{"compound": "La2CoGaSb", "space_group": "P4/mmm", "method": "mBEEF", "electronic density of states near the Fermi level (within about 0.2 eV) [states/eV per atom]": 0.436}
{"compound": "ScInAlN3", "space_group": "P3m1", "system": "under biaxial strain of +1% in the (0001) plane", "method": "RS-DDH", "calculated E_gap [eV]": 2.7}
{"compound": "AgMn2InTe4", "space_group": "I-42m", "method": "HSE06", "length of lattice vector a [Å]": 6.467, "unit cell dimension c [Å]": 12.72, "D_calc [g/cm3]": 5.261, "average distance from each atom to its closest neighbor [Å]": 2.773}
{"compound": "sodium hydroselenide (NaHSe)", "space_group": "I4mm", "method": "r2SCAN+rVV10", "calculated E_gap [eV]": 2.5}
{"compound": "AgIBr6", "space_group": "Fm-3m", "method": "HSE06", "calculated E_gap [eV]": 0.0}
{"compound": "CoTe5", "space_group": "P2/m", "system": "P = 2 GPa", "method": "BEEF-vdW", "remark": "without LO-TO splitting", "maximum zone-center phonon frequency (no LO-TO splitting) [cm⁻¹]": 212}
{"compound": "Ta3W2V", "space_group": "P4/mmm", "method": "PET-OMat-S (machine-learned potential)", "elastic constant C44 [GPa]": 40.73, "Hill-averaged Poisson ratio": 0.392, "speed of sound (longitudinal, polycrystalline) [km/s]": 4.186, "transverse acoustic velocity v_T in polycrystalline form [km/s]": 1.768, "Debye temperature (elastic) [K]": 232.7}
{"compound": "MgPdGa", "space_group": "P-6m2", "method": "PBEsol", "K_0 [GPa]": 100}
{"compound": "ordered ZnS0.25Se0.25Te0.5", "space_group": "I-42m", "method": "HSE06", "electron effective mass m* [m0]": 0.15}
{"compound": "fluorite-type PtAl2", "space_group": "Fm-3m", "system": "-3.6% uniaxial strain along [001], other dimensions held", "method": "r²SCAN", "average distance from each atom to its closest neighbor [Å]": 2.526, "minimum distance from Pt to its nearest neighbors [Å]": 2.526, "largest Pt–ligand distance in the first coordination shell [Å]": 2.526}
{"compound": "K2SrSnS4", "space_group": "I-42m", "method": "DD-PBE0", "calculated E_gap [eV]": 4.1}
{"compound": "Hf4GeC3", "space_group": "Pm-3m", "method": "PET-OMAD-S (machine-learned potential)", "Hill shear modulus [GPa]": 117.2, "polycrystalline Young's modulus (Hill) [GPa]": 300.3, "highest phonon frequency at q = 0 for the cell used in the calculation [cm⁻¹]": 447.0, "formation energy referenced to the Fm-3m phases of HfC and HfGe [meV per atom]": 393.7, "Hill-averaged Poisson ratio": 0.281, "speed of sound (longitudinal, polycrystalline) [km/s]": 5.640}
{"compound": "tetragonal SiS2", "space_group": "I-42d", "system": "+1.6% biaxial strain in the (100) plane", "method": "PBEsol", "strain energy [meV per atom]": 2.390, "average in-plane stress (σ_xx + σ_yy)/2 (tensile > 0) [GPa]": 1.077}
{"compound": "ZB gallium(III) arsenide", "system": "sheared by +0.75% between the [110] and [001] axes", "method": "GFN1-xTB (tight binding)", "remark": "without LO-TO splitting", "maximum zone-center phonon frequency (no LO-TO splitting) [cm⁻¹]": 214, "experiment": "unstrained GaAs (F-43m): highest zone-centre phonon 268.2 cm⁻¹ (far-infrared ellipsometry)"}
{"compound": "In5AlP4As2", "space_group": "P3m1", "system": "under biaxial strain of +0.8% in the (0001) plane", "method": "PBEsol", "remark": "without LO-TO splitting", "maximum zone-center phonon frequency (no LO-TO splitting) [cm⁻¹]": 418}
{"compound": "MgYCo4", "space_group": "F-43m", "method": "PBEsol+SOC", "magnetic moment per atom [Bohr magnetons per atom]": 0.8}